Calculated properties

## La4SnAsTe2 [P2/m]
r2SCAN results
mean distance between the tin site and the 6 closest atoms: 3.182 Å

## HfCoGa$_{2}$ [#63]
vdW-DF results
density of states N(E) averaged over approximately E$_{F}$ ± 0.2 eV: 0.452 states/eV per atom

## sodium thiophosphate (Na$_{3}$PS$_{4}$) [#31]
r2SCAN results
average volume per atom: 25.6 Å³/atom
measured: Na3PS4 (P-421c): volume = 21.44 Å³/atom (300 K, diffraction)

## TiRh3 [Pm-3m]
MVS results
Fermi velocity averaged over the Fermi surface: 4.009 10⁵ m/s

## Cu$_{4}$ZnAl [#12]
PET-OMAD-S (machine-learned potential) results
heat of formation: -0.15 eV per atom

## Ba$_{2}$TlNbO$_{6}$ [#148]
r2SCAN results
elastic constant C$_{11}$: 1.39 GPa
elastic constant C$_{12}$: 332.8 GPa
elastic constant C$_{13}$: 95.51 GPa
elastic constant C$_{33}$: 218.0 GPa
elastic constant C$_{44}$: -46.44 GPa

## SnAg$_{2}$SbBi$_{2}$ [#8]
PBEsol results
density of states N(E) averaged over approximately E$_{F}$ ± 0.2 eV: 0.368 states/eV per atom

## Y$_{2}$MnS$_{4}$ [#227]
PET-OMat-S (machine-learned potential) results
bulk modulus B$_{0}$: 65 GPa

## Ca$_{3}$RuFe$_{2}$O$_{9}$ [#123]
r2SCAN results
density of states N(E) averaged over approximately E$_{F}$ ± 0.4 eV: 0.225 states/eV per atom
DOS spin polarization near E$_{F}$: 1.34 %
largest single-site spin moment (m$_{max}$): 3.365 μB

## Ti$_{2}$WAl$_{2}$ [#12], (001) plane strained biaxially by -2.4%
PBEsol+DMFT results
largest paramagnetic-state d-shell local moment at long times: 0.092 μB
highest instantaneous on-site magnetic moment of the d electrons: 1.630 μB
quasi-particle mass in units of the bare band mass: 1.129

## C24H20Si [P-421c], -0.5% biaxial strain in the (110) plane
HSE06+D3 results
computed bandgap: 5.04 eV

## CsMg$_{4}$SbAs$_{2}$ [#123], (100) plane strained biaxially by +1%
HSE06 results
lattice parameter c: 11.27 Å
density ρ: 3.534 g/cm³
average distance from each atom to its closest neighbor: 2.853 Å
d$_{min}$(Mg–first shell): 2.632 Å
maximum first-shell Mg–neighbour separation r$_{max}$: 3.235 Å
ε$_{zz}$ (z normal to the (100) plane): -0.273 %

## Ag$_{2}$InCl$_{5}$ [#63]
SevenNet-0 (machine-learned potential) results
average volume per atom: 28.9 Å³/atom

## Ba$_{4}$Zr$_{3}$O$_{10}$ [#139], P = 4 GPa
PBEsol results
remark: doubtful
hole conductivity effective mass (directional harmonic mean): 1.543 m₀

## tetragonal Pb₂Cu₂Ce [I4/mmm]
LDA results
average volume per atom: 21.4 Å³/atom

## HfTiAu$_{8}$Zn$_{6}$ [#65], uniaxial strain ∥ [100]: +1.2%
MACE-MPA-0 (machine-learned potential) results
strain energy per atom: 0.190 meV per atom
applied uniaxial stress (σ > 0 for tension): 0.299 GPa